Calculated properties

Crystal & Symmetry & Case & Theory & Computed band gap E$_g$ [eV] & observed \\
\hline
Ge1 N8 Pb1 Si4 & I-4 & +4.5% [100]/[001] shear strain & HSE06 & 3.2 & - \\
Fe2 Ni4 Pd1 Pt1 & Pmm2 & - & WC & 0.0 & - \\
S6 Se4 Sn3 V2 & P3m1 & - & SCAN+rVV10 & 0.0 & - \\
delta-Al$_3$Ni$_2$ & - & +0.75% [1-100]/[0001] shear strain & r2SCAN & 0.0 & - \\
TiTa2Mo & P4/mmm & - & rMS-RPBEl & 0.0 & - \\
S1 Se5 Sn2 Ta1 & P3m1 & biaxial ε$_∥$ = -2.25%, (0001) plane & LDA & 0.0 & - \\
Br2 Cl4 Hf3 & P3m1 & - & GW (G₀W₀@HSE06) & 1.4 & - \\
Sc2FeGa4Sn2 & I4/mmm & +1.5% biaxial strain in the (001) plane, other dimensions held & LDA & 0.0 & - \\
Zr3GeO8 & I-42m & -1.6% uniaxial strain along [001] & PBEsol & 4.0 & - \\
As2 Se3 & P-3m1 & - & HSE06+D3(BJ) & 0.8 & As2 Se3 (amorphous): optical gap 1.8 eV (bulk glass) \\
Hg1 Mg1 Se1 Te1 & P3m1 & - & LDA & 0.0 & - \\
Ni1 Pd1 Si4 Ti2 & Pm & -3.6% strain applied along the [010] axis & r²SCAN+rVV10 & 0.0 & - \\
Co4 Fe1 V3 & I4/mmm & under an applied pressure of 7.5 GPa & PBEsol+DMFT & 0.0 & - \\
F6 Hf1 Mg1 & P-31c & - & LDA & 7.7 & - \\
Ca1 Nb1 O3 & Pm-3m & at the lattice parameters of CaVO$_3$ & HSE06 & 0.0 & - \\
Cs2 F4 I2 Sn1 & I4/mmm & - & HSEsol & 3.9 & - \\
Ga1 In1 O3 & C2/c & - & SCAN & 2.0 & Ga1 In1 O3 (β-Ga2O3 type, C2/m): band gap 3.3 eV (approximate) \\
La1 O1 S1 & Cmce & +3.6% [100]/[001] shear strain & HSE06 & 2.5 & unstrained La1 O1 S1 (Cmce): band gap 2.56 eV (powder, diffuse reflectance) \\
RhAuCd2In2 & P4/mmm & - & HSE06 & 0.0 & - \\
C1 F1 N1 & Imm2 & - & rVV10 & 5.4 & - \\
Al1 V3 W2 & P4/mmm & - & HISS+SOC & 0.0 & - \\
Cd1 Co1 Ga2 Sr1 & P4/mmm & - & r2SCAN & 0.0 & - \\
C$_{10}$H$_{14}$MgN$_4$O$_8$ & P-1 & biaxial ε$_∥$ = -1.5%, (001) plane & rVV10 & 3.1 & - \\
Ge2 Ru1 V5 & P-4m2 & -2.4% uniaxial deformation along [100], cell otherwise fixed & v2-sregTM & 0.0 & - \\
As1 B1 Ti2 & Cmcm & - & HSE06 & 0.0 & - \\
C2 Nb1 V2 & R-3m & - & BEEF-vdW & 0.0 & - \\
O6 Si2 Ti1 & C2 & - & r2SCAN & 4.8 & - \\
C$_5$H$_3$ClN$_2$O$_2$ & P1 & under an applied pressure of 4 GPa & DD-r²SCANH+SOC & 4.5 & - \\
Cu1 O6 V2 & P-1 & +1% strain applied along the [001] axis & r2SCAN & 1.4 & - \\
C2 Gd1 & C2/c & - & rMS-RPBEl & 0.0 & - \\
NiAs-type ScTe & P63/mmc & - & rev-vdW-DF2 & 0.0 & - \\
MgYPd & P63/mmc & - & HSE06 & 0.0 & - \\